We ran LDA on M'-type YTaO4 (biaxially strained by -1.5% in the (001) plane) and found that its E_strained − E_unstrained is 5.333 meV per atom and its avg. in-plane stress (+ = tension) is -4.978 GPa. When Hf4AuCuAl6 [C2/m] is calculated with PBEsol, the electronic DOS in a window of about ±0.4 eV centered on the Fermi energy is 0.642 states/eV per atom. When layered LiCoO2 (uniaxial strain ε = +0.5% along [0001]) is calculated with WC, the calculated band-gap energy is 1.0 eV. When cementite-type Co3C is calculated with PBEsol, the mean atomic volume is 9 Å^3/atom. We ran PBE on NiFe [C2/m, No. 12] and found that its electronic DOS in a window of about ±0.2 eV centered on the Fermi energy is 0.869 states/eV per atom, its ⟨v_F⟩ is 3.031 10⁵ m/s, its spin polarization near the Fermi level is -62.66 % and its maximum local spin moment is 2.628 μ_B. Measurements on NiFe (alloy, Fm-3m) find an ordered moment of 2.6 μB (for Fe, neutron diffuse scattering). When HfVN2 [P4/mmm, No. 123] is calculated with MACE-MPA-0 (machine-learned potential), the bulk elastic modulus is 239 GPa. We ran PBEsol on orthorhombic FeSe2 (remark: doubtful; without LO-TO splitting) and found that its maximum zone-center phonon frequency (no LO-TO splitting) is 327 cm^-1. When Ga3AlIn2N6 [P31m, No. 157] is calculated with mBJ, the conduction-band effective mass is 0.22 m_e.